Calculated properties

## ZrFeRu4 (space group F-43m)
SevenNet-0 (machine-learned potential) results
remark: without LO-TO splitting
ω_max(Γ): 397 cm-1

## InBi (space group P4/nmm), ε_biax = -3.6% in the (100) plane
hybrid DFT (HSE06) results
remark: doubtful
average vF: 6.880 10⁵ m/s

## PbSn2CdTe4 (space group Pmm2)
PET-OMAD-S (machine-learned potential) results
formation enthalpy: -0.30 eV per atom

## Sr3ZrTi2O9 (space group P-3m1)
DFT (r2SCAN) results
me*: 0.63 m0

## A15 Mo3Pt (space group Pm-3n), at a pressure of 10 GPa
LAK results
calculated electronic band gap: 0.00 eV
expt.: Mo3Pt (A15, Pm-3n) at ambient pressure: band gap 0 eV (a metal, no gap)

## CaCdPH (space group P6_3mc), ε_biax = +1% in the (0001) plane
DFT (LDA) results
me*: 0.45 m0

## BaAsBS4 (space group C2/m)
DFT (PBEsol) results
me*: 0.80 m0

## Al2SSeTe (space group Cm)
DFT (PBEsol) results
calculated electronic band gap: 1.14 eV

## Ga3Al3Sb2PAs3 (space group Cm), [100] axis strained uniaxially by +1.5%
optB88-vdW results
calculated smallest valence-to-conduction band gap at the same k-point: 1.068 eV

## CO2 (space group P4_2/mnm)
DFT (LDA) results
me*: 0.85 m0

## TiNbRu2Co2 (space group Imm2)
RPA@r2SCAN results
formation enthalpy: -0.14 eV per atom

## ordered PtS1.5Te0.5 (space group P-1)
DFT (PBEsol) results
length of lattice vector a: 6.214 Å
cell length b: 6.387 Å
lattice constant c: 7.346 Å
ρ: 8.525 g/cm3
average nearest-neighbour interatomic distance: 2.427 Å
minimum distance from Pt to its nearest neighbors: 2.376 Å

## MgPbSnSe3 (space group P3m1)
DFT (r2SCAN) results
mean atomic volume: 25.8 Å3/atom

## TiWMn (space group I4mm), (110)-plane biaxial strain: +2%, cell clamped out of plane
DFT (LDA) results
calculated electronic band gap: 0.00 eV

## Sc2Zn2O5 (space group P-3m1)
r2SCAN+rVV10 results
me*: 0.47 m0

## Hf3Ti2In3 (space group Immm)
DFT (r2SCAN) results
formation enthalpy: -0.21 eV per atom

## Zr2MnFeIr2Al2 (space group P-4m2)
PBEsol+DMFT results
maximum long-time d-shell magnetic moment in the paramagnetic phase: 1.376 μB
maximum instantaneous local moment of a d shell: 2.238 μB
m*/m_band: 1.971

## Ti5Zn2Al (space group I4/mmm)
DFT (PBEsol) results
formation enthalpy: -0.25 eV per atom

## NiAs-type ScTe
DFT (PBEsol) results
density of states within about 0.2 eV of the Fermi energy: 0.791 states/eV per atom

## PbSn2HgSe4 (space group Imma), Imma order with 46% unlike pairs
DFT (PBEsol) results
remark: doubtful
density of states within about 0.4 eV of the Fermi energy: 0.304 states/eV per atom

## Ag3POS3 (space group Cm)
mBEEF results
remark: doubtful: it includes the strain energy of another functional's geometry
formation enthalpy: -0.53 eV per atom

## HfZr6In (space group Amm2), uniaxial strain ∥ [001]: +1.6%, transverse dimensions constant
PET-OMat-S (machine-learned potential) results
ΔE vs. the undeformed cell: 2.485 meV/atom
longitudinal stress in uniaxial tension (+) or compression (−): 2.165 GPa

## rock-salt ZnO (space group Fm-3m), -1.5% uniaxial strain along [001]
PET-OMat-S (machine-learned potential) results
mean atomic volume: 10.2 Å3/atom
expt.: unstrained ZnO (P63mc): volume 11.90 Å³/atom (298 K, diffraction)

## Mg2AgCl5 (space group Cmcm)
hybrid DFT (HSE06) results
calculated smallest valence-to-conduction band gap at the same k-point: 4.660 eV